Simulation summary

- monoclinic SrNb₂O₆: r2SCAN meta-GGA (remark: without LO-TO splitting) highest-frequency Γ mode without LO–TO splitting 888 cm-1
- PbSO4 (Pnma): r2SCAN meta-GGA (remark: has imaginary modes; without LO-TO splitting) highest-frequency Γ mode without LO–TO splitting 1247 cm-1; vs experiment: highest zone-centre phonon = 1157 cm⁻¹ (Raman)
- KLa₂NbO₆ (C2/m): r2SCAN meta-GGA (remark: without LO-TO splitting) highest-frequency Γ mode without LO–TO splitting 794 cm-1
- Ba₃TiSn₂O₉ (P3̄m1): r2SCAN meta-GGA (remark: without LO-TO splitting) highest-frequency Γ mode without LO–TO splitting 750 cm-1
- BaSc3(BO3)4 (R32): r2SCAN meta-GGA (remark: without LO-TO splitting) highest-frequency Γ mode without LO–TO splitting 1276 cm-1
- Mg₆NiMnO₈ (P4/mmm): r2SCAN+U (remark: without LO-TO splitting) highest-frequency Γ mode without LO–TO splitting 626 cm-1
- ZnMnWO₆ (P4₂nm): r2SCAN+U (remark: without LO-TO splitting) highest-frequency Γ mode without LO–TO splitting 874 cm-1
- PbB4O7 (Pmn21): r2SCAN meta-GGA (remark: without LO-TO splitting) highest-frequency Γ mode without LO–TO splitting 1332 cm-1
- CuGaTe₂ (R3m): r2SCAN+rVV10 (remark: without LO-TO splitting) highest-frequency Γ mode without LO–TO splitting 238 cm-1
- YRuO3 (Pnma): PBEsol+U (remark: without LO-TO splitting) highest-frequency Γ mode without LO–TO splitting 659 cm-1
- D022 HfGa₃: r2SCAN meta-GGA (remark: without LO-TO splitting) highest-frequency Γ mode without LO–TO splitting 225 cm-1
- CaB₆O₁₀ (P2₁/c): r2SCAN meta-GGA (remark: without LO-TO splitting) highest-frequency Γ mode without LO–TO splitting 1513 cm-1
- CaLaCuSe₂S (Cmcm): r2SCAN meta-GGA (remark: has imaginary modes; without LO-TO splitting) highest-frequency Γ mode without LO–TO splitting 264 cm-1
- Ti3B2 (P4/mbm): r2SCAN meta-GGA (remark: without LO-TO splitting) highest-frequency Γ mode without LO–TO splitting 733 cm-1
- Na₅Eu₄Si₄O₁₆F (I4̄): r2SCAN meta-GGA (remark: without LO-TO splitting) highest-frequency Γ mode without LO–TO splitting 959 cm-1
- Sr₃Ru₂O₇ (Ccce): r2SCAN meta-GGA (remark: without LO-TO splitting) highest-frequency Γ mode without LO–TO splitting 633 cm-1
- PdZrF₆ (R3̄): r2SCAN meta-GGA (remark: without LO-TO splitting) highest-frequency Γ mode without LO–TO splitting 618 cm-1
- TiMnCoGe (F4̄3m): r2SCAN meta-GGA (remark: without LO-TO splitting) highest-frequency Γ mode without LO–TO splitting 298 cm-1
- LaBiV₂O₈ (I4̄m2): r2SCAN meta-GGA (remark: without LO-TO splitting) highest-frequency Γ mode without LO–TO splitting 889 cm-1